Relaxed structures from a DFT study of interstitial Co in GaSb (F-43m)

They can include metastable forms and reference structures, such as a clean host or a free molecule. Learned potentials proposed many of the starting structures, and made any amorphous part.

A periodic cell (CoGa27Sb27, atomic moments summing to 1.1 μB), relaxed in r2SCAN+rVV10 with forces of up to 0.26 eV/Å left:
55
Lattice="9.157 0 -9.157 0 9.157 -9.157 9.157 9.157 0" pbc="T T T"
Sb 10.681 10.693 -16.782
Sb 13.77 13.734 -16.793
Sb 16.817 16.833 -16.839
Ga 12.231 15.239 -15.258
Ga 9.15 12.184 -15.234
Ga 15.282 18.25 -15.237
Sb 16.876 13.683 -13.809
Sb 10.69 7.62 -13.743
Sb 7.625 10.653 -13.716
Sb 13.711 10.686 -13.739
Sb 10.672 13.732 -13.734
Sb 13.847 16.64 -13.69
Ga 3.164 9.042 -12.193
Ga 9.156 9.111 -12.211
Ga 15.325 9.29 -12.175
Ga 6.112 12.191 -12.193
Ga 12.162 12.172 -12.21
Ga 15.338 15.041 -12.117
Co 8.189 4.426 -11.212
Sb 10.788 4.582 -10.7
Sb 7.629 7.577 -10.682
Sb 13.801 7.687 -10.692
Sb 10.657 10.644 -10.674
Sb 4.597 10.654 -10.672
Sb 16.823 10.96 -10.727
Sb 7.636 13.737 -10.686
Sb 10.643 16.835 -10.69
Sb 13.626 13.713 -10.641
Ga 9.112 0.135 -9.23
Ga 9.098 5.963 -9.193
Ga 12.193 9.108 -9.161
Ga 9.141 12.186 -9.16
Ga 6.124 15.274 -9.159
Ga 6.037 3.097 -9.101
Ga 6.09 9.095 -9.135
Ga 3.085 12.183 -9.127
Ga 12.122 15.279 -9.147
Sb 10.664 7.525 -7.682
Sb 7.59 4.571 -7.555
Sb 4.548 7.597 -7.619
Sb 13.748 10.607 -7.628
Sb 7.622 10.652 -7.639
Sb 10.665 13.711 -7.628
Ga 3.116 3.048 -6.156
Ga 9.153 9.085 -6.167
Ga 3.042 9.151 -6.11
Ga 6.095 12.18 -6.101
Ga 9.166 15.291 -6.147
Ga 6.087 6.128 -6.042
Sb 10.856 10.504 -4.708
Sb 4.58 4.564 -4.557
Sb 7.626 7.676 -4.546
Ga 0.349 3.003 -3.301
Ga 9.155 6.111 -3.058
Ga 3.111 6.157 -3.054

A periodic cell (CoGa27Sb27, atomic moments summing to 2.3 μB), relaxed in r2SCAN+rVV10 with forces of up to 0.12 eV/Å left:
55
Lattice="9.157 0 -9.157 0 9.157 -9.157 9.157 9.157 0" pbc="T T T"
Sb 10.677 10.785 -16.801
Sb 13.741 13.719 -16.773
Sb 16.7 16.728 -16.717
Co 9.959 8.262 -16.046
Ga 12.203 15.243 -15.258
Sb 13.668 10.615 -13.747
Sb 7.615 10.675 -13.719
Sb 10.682 13.72 -13.726
Sb 16.733 13.665 -13.675
Sb 13.715 16.763 -13.714
Sb 10.597 7.613 -13.63
Ga 12.193 12.178 -12.204
Ga 9.148 15.24 -12.22
Ga 15.243 15.242 -12.183
Ga 12.191 18.281 -12.208
Ga 9.097 9.17 -12.13
Sb 10.661 4.571 -10.696
Sb 13.719 7.627 -10.679
Sb 4.574 10.641 -10.688
Sb 10.67 10.687 -10.652
Sb 7.637 13.703 -10.693
Sb 13.746 13.687 -10.682
Sb 10.694 16.738 -10.697
Sb 7.603 7.612 -10.65
Sb 16.794 10.609 -10.62
Ga 12.214 15.216 -9.164
Ga 9.146 6.082 -9.147
Ga 0.081 9.084 -9.136
Ga 6.093 9.129 -9.143
Ga 12.189 9.137 -9.137
Ga 9.137 12.189 -9.127
Ga 15.258 12.164 -9.138
Sb 4.584 7.6 -7.651
Sb 7.613 4.565 -7.63
Sb 10.667 7.608 -7.618
Sb 7.609 10.661 -7.618
Sb 13.712 10.671 -7.612
Sb 10.67 13.726 -7.623
Ga 3.022 9.103 -6.196
Ga 9.123 3.073 -6.081
Ga 6.095 6.087 -6.117
Ga 9.139 9.132 -6.093
Ga 15.211 9.156 -6.056
Ga 6.065 12.151 -6.088
Ga 12.178 12.184 -6.095
Ga 9.122 15.134 -6.055
Sb 4.576 4.556 -4.598
Sb 7.611 7.606 -4.575
Sb 10.665 10.658 -4.566
Ga 3.072 6.064 -3.057
Ga 6.079 3.035 -3.045
Ga 6.094 9.14 -3.05
Ga 9.141 12.144 -3.011
Ga 3.093 3.081 -0.058
Ga 6.089 6.057 -0.043

A periodic cell (CoGa27Sb27, charge -1), relaxed in r2SCAN+rVV10 with forces of up to 0.20 eV/Å left:
55
Lattice="9.157 0 -9.157 0 9.157 -9.157 9.157 9.157 0" pbc="T T T"
Ga 12.286 12.322 -18.262
Sb 13.992 13.916 -16.974
Sb 10.683 10.761 -16.798
Sb 16.417 16.937 -16.756
Ga 9.04 6.313 -15.287
Ga 12.167 9.206 -15.251
Ga 15.198 12.264 -15.323
Sb 7.631 10.685 -13.752
Sb 10.695 13.775 -13.818
Sb 16.764 13.78 -13.806
Sb 10.712 7.628 -13.716
Sb 13.73 10.713 -13.749
Sb 13.595 16.796 -13.683
Ga 12.178 12.227 -12.267
Ga 15.241 15.28 -12.252
Ga 9.112 3.119 -12.228
Ga 9.155 9.146 -12.226
Ga 15.175 9.135 -12.192
Ga 12.27 6.19 -12.113
Ga 12.007 18.204 -12.112
Sb 7.269 13.658 -10.834
Sb 10.687 4.592 -10.69
Sb 7.6 7.641 -10.704
Sb 4.437 10.619 -10.693
Sb 10.716 10.665 -10.729
Sb 16.729 10.722 -10.729
Sb 13.71 13.752 -10.723
Sb 13.961 7.465 -10.525
Sb 10.411 16.648 -10.544
Ga 9.042 12.192 -9.366
Ga 12.264 9.075 -9.262
Ga 9.14 6.11 -9.183
Ga 6.068 9.173 -9.181
Ga 15.216 12.227 -9.175
Co 6.348 15.259 -9.186
Ga 12.19 15.231 -9.147
Ga 8.999 0.115 -9.034
Ga 8.657 15.095 -8.965
Sb 7.581 4.601 -7.655
Sb 10.672 7.655 -7.68
Sb 7.59 10.731 -7.678
Sb 13.62 10.722 -7.672
Sb 4.52 7.662 -7.646
Sb 10.604 13.696 -7.647
Ga 12.281 6.106 -6.25
Ga 9.106 9.179 -6.179
Ga 9.129 3.092 -6.129
Ga 6.044 6.114 -6.128
Ga 12.106 12.154 -6.061
Ga 5.881 0.145 -5.956
Sb 4.476 4.599 -4.614
Sb 7.568 7.676 -4.63
Sb 10.594 10.634 -4.539
Ga 5.903 2.884 -3.186
Ga 8.993 6.011 -3.146

A periodic cell (CoGa27Sb27, charge +1, atomic moments summing to 1.8 μB), relaxed in r2SCAN+rVV10 with forces of up to 0.16 eV/Å left:
55
Lattice="9.157 0 -9.157 0 9.157 -9.157 9.157 9.157 0" pbc="T T T"
Sb 10.685 10.794 -16.803
Sb 13.741 13.727 -16.77
Sb 16.701 16.738 -16.737
Co 9.918 8.344 -15.995
Ga 12.197 15.245 -15.259
Sb 13.691 10.644 -13.723
Sb 7.614 10.665 -13.72
Sb 10.679 13.727 -13.727
Sb 16.747 13.672 -13.701
Sb 13.711 16.759 -13.717
Sb 10.622 7.569 -13.632
Ga 6.087 12.182 -12.197
Ga 12.178 12.182 -12.199
Ga 9.142 15.24 -12.212
Ga 15.248 15.244 -12.199
Ga 12.183 18.28 -12.204
Ga 9.105 9.156 -12.148
Sb 10.66 4.564 -10.689
Sb 7.602 7.598 -10.654
Sb 13.722 7.628 -10.671
Sb 4.581 10.624 -10.694
Sb 10.671 10.662 -10.658
Sb 7.641 13.693 -10.693
Sb 13.739 13.688 -10.693
Sb 10.679 16.743 -10.677
Sb 16.767 10.642 -10.65
Ga 0.043 9.145 -9.153
Ga 12.215 15.208 -9.171
Ga 9.15 6.084 -9.144
Ga 6.089 9.123 -9.132
Ga 12.185 9.126 -9.135
Ga 9.134 12.171 -9.137
Ga 15.248 12.18 -9.132
Sb 7.609 4.569 -7.631
Sb 4.556 7.587 -7.632
Sb 10.664 7.607 -7.616
Sb 7.612 10.649 -7.617
Sb 13.706 10.664 -7.625
Sb 10.679 13.697 -7.636
Ga 9.114 3.071 -6.07
Ga 6.096 6.085 -6.096
Ga 3.036 9.143 -6.144
Ga 9.139 9.127 -6.093
Ga 15.207 9.162 -6.063
Ga 6.075 12.159 -6.101
Ga 12.183 12.171 -6.09
Ga 9.13 15.148 -6.079
Sb 4.58 4.534 -4.598
Sb 7.615 7.607 -4.573
Sb 10.663 10.649 -4.569
Ga 3.108 6.038 -3.034
Ga 6.094 9.13 -3.05
Ga 9.151 12.159 -3.028
Ga 3.125 3.076 -0.07
Ga 6.092 6.045 -0.053

A periodic cell (CoGa27Sb27, charge +1, atomic moments summing to 1.8 μB), relaxed in r2SCAN+rVV10 with forces of up to 0.16 eV/Å left:
55
Lattice="9.157 0 -9.157 0 9.157 -9.157 9.157 9.157 0" pbc="T T T"
Sb 10.711 10.664 -16.809
Sb 13.749 13.72 -16.791
Sb 16.806 16.756 -16.808
Ga 12.267 15.278 -15.269
Sb 13.754 16.925 -13.756
Sb 10.682 7.623 -13.733
Sb 7.65 10.697 -13.725
Sb 13.749 10.672 -13.749
Sb 10.61 13.707 -13.698
Sb 16.784 13.723 -13.745
Co 12.981 14.477 -12.973
Ga 15.264 15.278 -12.256
Ga 9.148 9.135 -12.215
Ga 12.201 12.125 -12.194
Sb 10.684 4.583 -10.687
Sb 7.609 7.621 -10.678
Sb 13.733 7.624 -10.685
Sb 4.591 10.703 -10.678
Sb 10.659 10.653 -10.659
Sb 16.807 10.665 -10.713
Sb 7.625 13.735 -10.679
Sb 10.686 16.797 -10.681
Sb 13.695 13.705 -10.598
Ga 6.171 3.009 -9.153
Ga 9.163 6.104 -9.16
Ga 6.094 9.158 -9.156
Ga 9.159 12.223 -9.156
Ga 9.156 18.31 -9.157
Ga 3.023 6.133 -9.11
Ga 12.219 9.136 -9.146
Sb 7.633 4.593 -7.631
Sb 4.587 7.638 -7.614
Sb 10.681 7.621 -7.609
Sb 7.651 10.667 -7.647
Sb 13.728 10.693 -7.646
Sb 10.676 13.732 -7.616
Ga 6.189 0.046 -6.182
Ga 9.159 3.01 -6.167
Ga 3.063 3.057 -6.103
Ga 0.003 6.097 -6.092
Ga 6.102 6.097 -6.096
Ga 3.048 9.144 -6.094
Ga 9.162 9.155 -6.09
Ga 6.127 12.186 -6.125
Sb 4.578 4.581 -4.577
Sb 7.62 7.637 -4.582
Sb 10.678 10.702 -4.589
Ga 0.009 3.061 -3.053
Ga 6.107 3.06 -3.06
Ga 3.053 6.1 -3.052
Ga 3.028 0.052 -3.027
Ga 9.124 6.136 -3.023
Ga 6.096 9.144 -3.05
Ga 3.052 3.06 -0.011
Ga 6.096 6.097 -0.008

A periodic cell (CoGa27Sb27, atomic moments summing to 1.1 μB), relaxed in r2SCAN+rVV10 with forces of up to 0.27 eV/Å left:
55
Lattice="9.157 0 -9.157 0 9.157 -9.157 9.157 9.157 0" pbc="T T T"
Sb 13.782 13.753 -16.872
Sb 10.689 10.721 -16.8
Sb 16.813 16.787 -16.808
Ga 15.286 18.293 -15.284
Ga 12.263 9.312 -15.205
Ga 12.279 15.136 -15.22
Sb 16.888 13.75 -13.776
Sb 10.729 7.71 -13.738
Sb 7.621 10.689 -13.746
Sb 13.715 10.971 -13.704
Sb 10.603 13.75 -13.695
Sb 13.742 16.773 -13.741
Co 13.183 13.67 -13.182
Ga 15.216 9.313 -12.251
Ga 15.204 15.108 -12.292
Ga 12.22 6.144 -12.211
Ga 9.078 9.097 -12.227
Ga 12.21 18.292 -12.204
Ga 11.941 12.175 -11.955
Sb 10.702 4.607 -10.694
Sb 7.551 7.536 -10.731
Sb 13.746 7.71 -10.723
Sb 4.588 10.677 -10.704
Sb 16.814 10.72 -10.685
Sb 7.633 13.748 -10.704
Sb 10.68 16.797 -10.674
Sb 10.548 10.546 -10.558
Sb 13.684 13.735 -10.6
Ga 9.169 0.022 -9.158
Ga 9.149 6.112 -9.161
Ga 6.107 9.132 -9.182
Ga 6.129 3.056 -9.149
Ga 3.056 6.166 -9.105
Ga 12.226 9.106 -9.088
Ga 9.121 12.241 -9.116
Sb 7.616 4.607 -7.62
Sb 10.717 7.546 -7.574
Sb 4.573 7.706 -7.582
Sb 7.641 10.647 -7.644
Sb 13.747 10.687 -7.624
Sb 10.707 13.747 -7.629
Ga 6.181 12.278 -6.17
Ga 3.073 3.061 -6.098
Ga 9.147 3.06 -6.125
Ga 6.103 6.143 -6.095
Ga 0.079 6.158 -6.116
Ga 9.185 9.137 -6.108
Sb 4.58 4.61 -4.578
Sb 7.589 7.71 -4.571
Sb 10.712 10.673 -4.589
Ga 0.052 3.05 -3.058
Ga 6.1 3.062 -3.067
Ga 9.112 6.171 -3.05
Ga 6.122 6.156 -0.07
Ga 3.062 3.054 -0.033

A periodic cell (CoGa64Sb64, charge +1, atomic moments summing to 2 μB), relaxed in r2SCAN+rVV10 with forces of up to 0.13 eV/Å left:
129
Lattice="-12.2093 0 12.2093 0 12.2093 12.2093 -12.2093 12.2093 0" pbc="T T T"
Ga -6.106 6.103 0.002
Ga -9.155 9.156 0
Ga -15.263 12.207 3.055
Ga -12.209 15.262 3.056
Sb -4.572 4.573 4.573
Sb -7.625 7.637 4.555
Sb -10.688 10.689 4.573
Sb -13.735 13.732 4.578
Ga -6.104 0.003 6.105
Ga -6.091 6.097 6.093
Ga -15.261 9.156 6.105
Ga -9.163 9.173 6.092
Ga -12.211 12.211 6.112
Ga -15.258 15.257 6.112
Ga -9.155 15.262 6.106
Ga -12.209 18.313 6.106
Sb -7.638 4.575 7.638
Sb -10.684 7.625 7.637
Sb -4.552 7.636 7.625
Co -7.568 7.692 7.576
Sb -13.735 10.682 7.633
Sb -7.624 10.71 7.625
Sb -16.785 13.735 7.633
Sb -10.682 13.735 7.631
Sb -13.736 16.786 7.632
Ga -9.154 0.001 9.156
Ga -15.26 6.105 9.156
Ga -9.187 6.074 9.188
Ga -12.209 9.171 9.17
Ga -6.089 9.172 9.163
Ga 0.001 9.156 9.156
Ga -15.262 12.207 9.163
Ga -9.175 12.213 9.177
Ga -18.3 15.26 9.171
Ga -12.207 15.263 9.161
Ga -6.104 15.262 9.156
Ga -15.257 18.296 9.177
Sb -10.705 4.554 10.707
Sb -13.735 7.632 10.683
Sb -7.636 7.625 10.686
Sb -16.788 10.678 10.682
Sb -10.693 10.69 10.694
Sb -4.572 10.688 10.69
Sb -19.837 13.734 10.684
Sb -13.734 13.735 10.678
Sb -7.63 13.736 10.684
Sb -16.779 16.777 10.693
Sb -10.679 16.789 10.68
Sb -13.733 19.839 10.684
Ga -12.217 6.112 12.218
Ga -15.26 9.16 12.209
Ga -9.168 9.171 12.211
Ga -18.307 12.209 12.208
Ga -12.214 12.22 12.216
Ga -6.111 12.211 12.213
Ga -21.358 15.251 12.218
Ga -15.25 15.253 12.217
Ga -9.16 15.263 12.209
Ga -3.055 15.261 12.21
Ga -18.297 18.303 12.21
Ga -12.207 18.309 12.208
Ga -15.258 21.358 12.212
Ga -12.21 24.414 12.21
Sb -13.736 4.573 13.737
Sb -16.785 7.629 13.734
Sb -10.681 7.632 13.736
Sb -19.84 10.687 13.733
Sb -13.731 10.682 13.732
Sb -7.631 10.683 13.737
Sb -22.898 13.732 13.737
Sb -16.787 13.736 13.734
Sb -10.677 13.735 13.736
Sb -4.578 13.732 13.736
Sb -19.836 16.787 13.734
Sb -13.734 16.79 13.736
Sb -7.631 16.786 13.738
Sb -16.784 19.838 13.737
Sb -10.684 19.839 13.734
Sb -13.736 22.89 13.738
Ga -18.292 9.18 15.25
Ga -15.247 12.22 15.249
Ga -15.26 6.109 15.261
Ga -12.208 9.16 15.261
Ga -21.36 12.212 15.261
Ga -9.161 12.207 15.264
Ga -18.308 15.264 15.261
Ga -12.214 15.254 15.253
Ga -6.11 15.257 15.26
Ga -21.363 18.314 15.261
Ga -15.262 18.308 15.264
Ga -9.176 18.297 15.259
Ga -18.313 21.365 15.262
Ga -12.211 21.357 15.26
Sb -13.733 7.628 16.786
Sb -16.772 10.695 16.774
Sb -10.681 10.679 16.789
Sb -19.839 13.738 16.785
Sb -13.732 13.737 16.788
Sb -7.632 13.736 16.787
Sb -22.89 16.788 16.787
Sb -16.789 16.789 16.791
Sb -10.69 16.777 16.782
Sb -19.839 19.84 16.785
Sb -13.735 19.838 16.787
Sb -16.788 22.892 16.789
Ga -15.247 9.179 18.293
Ga -18.29 12.221 18.291
Ga -12.208 12.208 18.308
Ga -15.26 15.264 18.309
Ga -9.17 15.259 18.303
Ga -18.315 18.316 18.316
Ga -12.208 18.303 18.3
Ga -21.364 21.365 18.316
Sb -13.732 10.687 19.842
Sb -16.784 13.737 19.84
Sb -10.684 13.733 19.838
Sb -19.839 16.786 19.84
Sb -13.733 16.788 19.837
Sb -22.894 19.839 19.84
Sb -16.784 19.84 19.84
Sb -19.838 22.896 19.839
Ga -15.26 12.212 21.362
Ga -12.217 15.252 21.358
Ga -21.364 18.316 21.365
Ga -18.315 21.365 21.365
Sb -13.735 13.734 22.898
Sb -16.786 16.788 22.892
Sb -19.838 19.839 22.895
Sb -22.89 22.893 22.891

A periodic cell (CoGa64Sb64, atomic moments summing to 1.1 μB), relaxed in r2SCAN+rVV10 with forces of up to 0.12 eV/Å left:
129
Lattice="-12.2093 0 12.2093 0 12.2093 12.2093 -12.2093 12.2093 0" pbc="T T T"
Ga -9.146 6.102 3.042
Ga -6.103 9.156 3.06
Ga -15.26 12.205 3.056
Ga -12.21 15.253 3.063
Sb -4.572 4.57 4.576
Sb -7.622 7.624 4.577
Sb -10.66 10.655 4.559
Sb -13.727 13.72 4.585
Ga -9.146 3.044 6.1
Ga -6.096 6.099 6.102
Ga -15.257 9.145 6.119
Ga -9.146 9.141 6.107
Ga -3.05 9.154 6.106
Ga -18.308 12.206 6.104
Ga -12.167 12.189 6.072
Ga -6.104 12.208 6.113
Ga -15.254 15.254 6.104
Ga -9.159 15.26 6.108
Ga -12.208 18.312 6.105
Sb -7.625 4.574 7.627
Sb -10.681 7.627 7.63
Sb -4.576 7.628 7.631
Sb -7.633 10.678 7.632
Sb -13.752 10.757 7.635
Sb -16.798 13.747 7.63
Sb -10.682 13.728 7.625
Sb -13.732 16.784 7.63
Co -14.457 8.296 8.413
Ga -15.241 6.116 9.149
Ga -9.146 6.106 9.145
Ga -9.163 0.004 9.158
Ga -6.107 3.059 9.16
Ga -12.226 9.139 9.159
Ga -18.345 9.18 9.167
Ga -6.103 9.154 9.156
Ga -15.284 12.242 9.176
Ga -9.162 12.204 9.158
Ga -3.05 12.206 9.156
Ga -12.207 15.256 9.153
Ga -15.259 18.312 9.155
Ga -12.208 21.363 9.156
Sb -10.654 4.548 10.658
Sb -7.633 7.631 10.68
Sb -16.787 10.679 10.684
Sb -10.705 10.673 10.666
Sb -4.576 10.679 10.682
Sb -19.836 13.732 10.682
Sb -13.735 13.744 10.691
Sb -7.623 13.73 10.676
Sb -16.788 16.793 10.685
Sb -10.678 16.781 10.678
Sb -13.734 19.837 10.682
Sb -13.704 7.621 10.813
Ga -12.149 6.033 12.23
Ga -18.307 6.113 12.204
Ga -6.103 6.111 12.209
Ga -15.27 9.178 12.245
Ga -9.168 9.158 12.199
Ga -18.313 12.207 12.211
Ga -12.211 12.207 12.205
Ga -6.102 12.207 12.208
Ga -0.005 12.207 12.209
Ga -21.355 15.249 12.219
Ga -15.263 15.267 12.211
Ga -9.148 15.256 12.202
Ga -12.205 18.31 12.202
Ga -15.259 21.363 12.209
Ga -9.161 21.366 12.208
Sb -13.735 4.564 13.742
Sb -16.791 7.631 13.743
Sb -10.675 7.624 13.736
Sb -19.836 10.675 13.733
Sb -7.628 10.676 13.729
Sb -22.897 13.729 13.737
Sb -16.785 13.733 13.734
Sb -10.674 13.73 13.728
Sb -4.57 13.731 13.728
Sb -19.836 16.792 13.734
Sb -13.729 16.785 13.729
Sb -7.62 16.783 13.726
Sb -16.784 19.841 13.739
Sb -10.68 19.835 13.729
Sb -13.735 22.887 13.738
Sb -13.73 10.697 13.751
Ga -15.257 6.103 15.261
Ga -12.206 9.151 15.26
Ga -21.358 12.21 15.256
Ga -15.262 12.214 15.272
Ga -9.15 12.203 15.255
Ga -18.319 15.252 15.255
Ga -12.204 15.253 15.252
Ga -6.096 15.256 15.254
Ga -21.365 18.311 15.267
Ga -15.248 18.315 15.253
Ga -18.308 21.367 15.27
Ga -12.21 21.351 15.254
Sb -13.733 7.629 16.788
Sb -16.787 10.684 16.794
Sb -10.675 10.677 16.783
Sb -19.839 13.731 16.794
Sb -13.726 13.729 16.786
Sb -7.623 13.729 16.779
Sb -22.892 16.783 16.792
Sb -16.76 16.762 16.764
Sb -10.668 16.775 16.773
Sb -19.835 19.832 16.785
Sb -13.732 19.835 16.79
Sb -16.773 22.882 16.802
Ga -12.204 12.2 18.311
Ga -15.246 15.248 18.315
Ga -18.313 18.26 18.266
Ga -12.194 18.301 18.304
Ga -21.36 21.36 18.313
Sb -13.733 10.68 19.84
Sb -16.784 13.737 19.843
Sb -10.678 13.729 19.832
Sb -19.835 16.785 19.84
Sb -13.726 16.777 19.832
Sb -22.89 19.838 19.839
Sb -16.884 19.849 19.82
Sb -19.852 22.906 19.836
Ga -12.208 15.247 21.353
Ga -18.303 15.272 21.37
Ga -21.363 18.313 21.363
Sb -13.736 13.736 22.889
Sb -16.769 16.82 22.875
Sb -19.843 19.841 22.895
Sb -22.897 22.893 22.893
Ga -15.264 15.271 24.406

A periodic cell (CoGa27Sb27, charge +1, atomic moments summing to 1.8 μB), relaxed in r2SCAN+rVV10 with forces of up to 0.15 eV/Å left:
55
Lattice="9.157 0 -9.157 0 9.157 -9.157 9.157 9.157 0" pbc="T T T"
Ga 18.299 18.277 -18.268
Sb 10.664 10.702 -16.803
Sb 13.714 13.738 -16.815
Sb 16.744 16.77 -16.79
Ga 12.132 9.113 -15.29
Sb 13.767 10.645 -13.833
Sb 7.613 10.685 -13.754
Sb 10.693 13.718 -13.759
Sb 16.775 13.748 -13.761
Sb 13.708 16.811 -13.76
Sb 10.652 7.611 -13.73
Ga 6.121 6.16 -12.261
Ga 9.134 9.162 -12.229
Ga 12.19 12.216 -12.177
Ga 9.158 15.234 -12.22
Co 14.464 11.431 -11.465
Sb 10.679 4.581 -10.693
Sb 7.622 7.649 -10.691
Sb 13.707 7.607 -10.684
Sb 4.561 10.686 -10.704
Sb 10.667 10.662 -10.688
Sb 16.845 10.653 -10.746
Sb 7.617 13.723 -10.71
Sb 13.7 13.878 -10.696
Sb 10.647 16.803 -10.713
Ga 9.14 6.102 -9.186
Ga 12.175 9.126 -9.152
Ga 6.082 9.165 -9.179
Ga 9.136 12.199 -9.187
Ga 15.187 12.223 -9.18
Ga 2.96 6.151 -9.103
Sb 7.613 4.564 -7.679
Sb 7.623 10.675 -7.662
Sb 13.705 10.669 -7.652
Sb 4.577 7.638 -7.636
Sb 10.649 7.609 -7.628
Sb 10.649 13.705 -7.638
Ga 6.125 12.234 -6.163
Ga 9.133 3.054 -6.119
Ga 6.08 6.074 -6.135
Ga 12.209 6.102 -6.119
Ga 9.139 9.164 -6.122
Ga 15.244 9.167 -6.118
Ga 12.199 12.201 -6.121
Ga 9.147 15.261 -6.13
Sb 4.563 4.564 -4.599
Sb 7.639 7.59 -4.623
Sb 10.674 10.68 -4.607
Ga 6.088 3.043 -3.071
Ga 0.022 3.083 -3.103
Ga 3.045 6.085 -3.076
Ga 6.107 9.059 -3.075
Ga 12.191 9.168 -3.065
Ga 3.044 3.047 -0.021
Ga 6.099 6.082 -0.024

A periodic cell (CoGa27Sb27, charge +1, atomic moments summing to 1.8 μB), relaxed in r2SCAN+rVV10 with forces of up to 0.17 eV/Å left:
55
Lattice="9.157 0 -9.157 0 9.157 -9.157 9.157 9.157 0" pbc="T T T"
Ga 12.202 12.219 -18.279
Sb 10.674 10.697 -16.772
Sb 13.727 13.748 -16.764
Sb 16.758 16.822 -16.779
Ga 9.085 6.156 -15.204
Ga 12.194 9.19 -15.228
Ga 9.173 12.225 -15.236
Ga 15.248 12.22 -15.242
Ga 12.21 15.276 -15.241
Sb 7.599 10.728 -13.742
Sb 13.739 10.678 -13.71
Sb 16.779 13.731 -13.705
Sb 10.689 13.754 -13.714
Sb 13.733 16.805 -13.719
Sb 10.631 7.626 -13.577
Ga 9.17 3.071 -12.179
Ga 6.115 6.138 -12.191
Ga 15.273 9.162 -12.18
Ga 9.101 9.271 -12.156
Ga 12.213 12.225 -12.195
Ga 9.171 15.279 -12.192
Ga 12.232 6.093 -12.135
Sb 7.634 7.663 -10.66
Sb 4.548 10.721 -10.686
Sb 16.785 10.707 -10.665
Sb 13.754 13.739 -10.675
Sb 7.609 13.782 -10.681
Sb 10.68 16.825 -10.676
Sb 10.679 4.591 -10.64
Sb 13.735 7.664 -10.647
Sb 10.691 10.733 -10.646
Ga 3.108 6.161 -9.2
Ga 6.134 9.266 -9.184
Ga 9.121 12.254 -9.169
Ga 9.148 0.018 -9.139
Ga 6.12 3.076 -9.124
Ga 9.164 6.135 -9.129
Ga 15.243 6.115 -9.13
Ga 12.202 9.182 -9.127
Sb 7.658 4.59 -7.607
Sb 4.714 7.632 -7.64
Sb 10.688 7.655 -7.607
Sb 7.647 10.729 -7.597
Sb 13.735 10.715 -7.62
Sb 10.697 13.744 -7.607
Co 2.328 6.978 -6.827
Ga 6.08 0.02 -6.09
Ga 3.07 3.062 -6.072
Ga 6.164 6.094 -6.056
Ga 9.171 9.179 -6.088
Sb 4.573 4.616 -4.565
Sb 7.654 7.664 -4.553
Sb 10.681 10.713 -4.561
Ga 3.047 0.016 -3.054
Ga 6.094 3.081 -3.036

A periodic cell (CoGa27Sb27, atomic moments summing to 1.1 μB), relaxed in r2SCAN+rVV10 with forces of up to 0.40 eV/Å left:
55
Lattice="9.157 0 -9.157 0 9.157 -9.157 9.157 9.157 0" pbc="T T T"
Ga 9.163 9.201 -18.255
Sb 10.685 10.738 -16.759
Sb 13.742 13.755 -16.771
Sb 16.782 16.812 -16.762
Ga 15.261 12.212 -15.251
Ga 9.157 6.161 -15.195
Ga 12.197 9.201 -15.223
Ga 12.211 15.267 -15.243
Sb 10.686 7.678 -13.683
Sb 7.609 10.706 -13.73
Sb 13.729 10.729 -13.702
Sb 16.801 13.724 -13.746
Sb 10.653 13.761 -13.736
Sb 13.746 16.791 -13.728
Ga 6.043 6.123 -12.152
Ga 12.216 6.119 -12.183
Ga 3.066 9.154 -12.197
Ga 9.129 9.189 -12.179
Ga 15.265 9.175 -12.213
Ga 12.157 12.229 -12.202
Co 15.913 13.143 -11.266
Sb 10.679 4.58 -10.689
Sb 7.621 7.657 -10.656
Sb 13.74 7.664 -10.676
Sb 4.571 10.702 -10.669
Sb 10.656 10.708 -10.666
Sb 16.849 10.667 -10.729
Sb 7.615 13.76 -10.673
Sb 10.65 16.846 -10.664
Sb 13.489 13.86 -10.627
Ga 12.195 9.172 -9.159
Ga 15.186 12.266 -9.162
Ga 12.218 3.079 -9.144
Ga 9.156 6.111 -9.144
Ga 15.261 6.129 -9.141
Ga 6.106 9.187 -9.137
Ga 9.142 12.24 -9.136
Ga 2.949 6.229 -9.017
Sb 13.738 10.709 -7.66
Sb 7.599 4.604 -7.62
Sb 10.684 7.643 -7.618
Sb 4.588 7.691 -7.576
Sb 7.631 10.7 -7.616
Sb 10.631 13.764 -7.569
Ga 6.09 0.017 -6.105
Ga 3.083 3.079 -6.123
Ga 9.125 3.083 -6.095
Ga 6.11 6.126 -6.077
Ga 9.163 9.17 -6.093
Sb 4.575 4.604 -4.566
Sb 7.63 7.653 -4.568
Sb 10.748 10.678 -4.616
Ga 9.221 12.166 -3.095
Ga 6.094 3.067 -3.038
Ga 9.151 6.127 -3.028
